Ba<sub>2</sub>SrCu<sub>6</sub>Ga<sub>3</sub> in No. 12; r2SCAN+SOC (remark: doubtful); DOS within ~0.4 eV of E<sub>F</sub> 0.537 states/eV per atom
Y<sub>3</sub>Zn<sub>2</sub>Ga in No. 123; PET-OMat-S (machine-learned potential); ΔE<sub>f</sub> -0.46 eV/atom
stannite-type CuZn<sub>2</sub>InS<sub>4</sub>; PBEsol+D3(BJ); computed min. direct gap 1.081 eV
TiMoGe in No. 25; SevenNet-0 (machine-learned potential); wavenumber of the lowest-lying optical phonon at the Brillouin zone centre (negative if imaginary) 64.13 cm^-1
thortveitite-type Y<sub>2</sub>Si<sub>2</sub>O<sub>7</sub>, under biaxial strain of +1.5% in the (100) plane; r²SCAN; wavenumber of the lowest-lying optical phonon at the Brillouin zone centre (negative if imaginary) 113.3 cm^-1; mean electronic dielectric constant ε<sub>∞</sub> 3.046; direction-averaged n(0) 1.745; vs observed: unstrained Y2Si2O7 (phase not stated): refractive index 1.744 (at 589 nm, greatest principal value)
La2Ni3Ge in P-6m2, -0.5% biaxial strain in the (0001) plane; r²SCAN; a-axis length 4.095 Å; unit-cell edge length c 8.258 Å; volumetric mass density 7.290 g/cm^3; mean distance to the closest neighbouring atom 2.611 Å; shortest La–neighbor distance in the first coordination shell 3.104 Å; longest La bond length in the first coordination shell 3.174 Å
CaPbO<sub>2</sub>S in No. 99; SevenNet-l3i5 (machine-learned potential); V/N 19.1 Å³/atom
InAl<sub>3</sub>N<sub>4</sub> in No. 156, uniaxial strain ε = +3% along [0001]; HLE17; computed min. direct gap 1.494 eV
InAlP<sub>2</sub> in No. 156, -2.25% uniaxial deformation along [0001], cell otherwise fixed; QSGW; computed min. direct gap 2.741 eV; vs observed: Al0.5In0.5P (alloy, F-43m): smallest direct gap 2.69 eV (film, 5 K)
Rb4AuI3 in Cmmm; GGA-PBEsol; V/N 46.7 Å³/atom
TaAg<sub>2</sub> in No. 63; GGA-PBEsol; computed band gap E<sub>g</sub> 0.00 eV
Hf<sub>3</sub>V<sub>3</sub>C<sub>5</sub>N in No. 123; r²SCAN; V/N 10.9 Å³/atom
Sn<sub>3</sub>Si<sub>5</sub> in No. 160, pressurized to 4 GPa; MACE-MPA-0 (machine-learned potential); V/N 24.5 Å³/atom
chalcopyrite AgAlS<sub>2</sub>, +2.4% biaxial (110) strain at constant perpendicular cell length; r²SCAN (remark: without LO-TO splitting); maximum zone-center phonon frequency (no LO-TO splitting) 415 cm^-1
Ba2HfPdO6 in Fm-3m; DD-RSH-CAM; computed band gap E<sub>g</sub> 3.64 eV
SiGe in P-6m2; Tersoff (force field); V/N 21.3 Å³/atom
NiPdCu8In2 in Immm; HSE (remark: doubtful: the cell and its end members may not have kept one structure); ΔE<sub>mix</sub> vs. P6/mmm PdCu<sub>4</sub>In and P6/mmm NiCu<sub>4</sub>In 1.165 meV per atom
SrCa<sub>2</sub>SnO in No. 123; HSE; elastic constant C<sub>44</sub> 45.38 GPa; Poisson's ratio (Hill) 0.174; longitudinal sound speed in the polycrystalline material 5.253 km/s; polycrystalline shear wave velocity 3.301 km/s; elastic-constant Debye temperature T<sub>D</sub> 374.3 K
LuSeF in No. 129; r²SCAN; computed min. direct gap 1.557 eV
Ta<sub>3</sub>TiV<sub>2</sub>C<sub>6</sub> in No. 156; GGA-PBEsol; ΔE<sub>f</sub> -0.65 eV/atom
SrNiGaGe<sub>2</sub> in No. 107; PBEsol+DMFT; maximum long-time d-shell magnetic moment in the paramagnetic phase 0.025 Bohr magnetons; maximum instantaneous local moment of a d shell 0.966 Bohr magnetons; quasiparticle mass enhancement 1.079
BaSiCl<sub>6</sub> in No. 225; PET-MAD-S 1.6+D3(BJ) (machine-learned potential); Hill-averaged shear modulus G<sub>H</sub> 8.89 GPa; Young's modulus (Voigt–Reuss–Hill average) 24.01 GPa; elastic constant C<sub>11</sub> 68.01 GPa; elastic constant C<sub>12</sub> 5.93 GPa; elastic constant C<sub>44</sub> 2.46 GPa; largest normal-mode wavenumber at the simulation cell's Brillouin-zone center 389.6 cm^-1
CaO2 in C2/c; MACE-MPA-0 (machine-learned potential); ΔE<sub>f</sub> -2.12 eV/atom; vs observed: CaO2 (I4/mmm): formation enthalpy -157.4 kcal/mol
Mo<sub>6</sub>Sn<sub>2</sub>O in No. 164; GGA-PBEsol; ΔE<sub>f</sub> -0.05 eV/atom